First-principles data

crystal  symmetry  system  measured  functional  remark  result
CdZnTe$_2$  P$\bar{4}$m2, no. 115  -  -  MS2  -  volume 31.2 Å³ per atom
TiSiC$_2$  P3m1, no. 156  +0.75% uniaxial strain along [11-20]  -  MS2  doubtful: the k-points may have missed a band edge, or a crossing of bands  electron effective mass 0.31 electron masses
rock-salt magnesium selenide  Fm$\bar{3}$m, no. 225  at 1.5 GPa  -  DFT-r2SCAN  -  volume 20.0 Å³ per atom
α-quartz silicon dioxide  -  +3% biaxial strain in the (0001) plane  unstrained SiO2 (P42/mnm): optical gap = 8.75 eV (single crystal, 290 K, optical absorption threshold)  DFT-PBEsol  -  calculated smallest direct gap 5.886 eV
TiWAl$_2$  P4/mmm, no. 123  -  -  DFT-PBEsol  -  volume 15.4 Å³ per atom
hcp Sc  P63/mmc  -  -  DFT-r2SCAN  -  density of states within about 0.2 eV of the Fermi level 1.930 states/eV per atom; mean Fermi velocity 2.374 10⁵ m/s; Drude plasma energy (mean over directions) 3.790 eV; Drude plasma energy (in the basal plane) 3.076 eV; Drude plasma energy (along c) 4.916 eV; resistivity times mean free path, ρλ (mean over directions) 9.090 10⁻¹⁶ Ω m²
A15 Mo$_3$Ge  Pm$\bar{3}$n, no. 223  -  -  DFT-PBEsol  doubtful  density of states within about 0.2 eV of the Fermi level 0.436 states/eV per atom
sodium hexafluoroantimonate(V) (NaSbF$_6$)  Fm$\bar{3}$m, no. 225  +3% uniaxial strain along [111]  -  DFT-PBEsol  without LO-TO splitting  highest zone-center phonon 626 cm⁻¹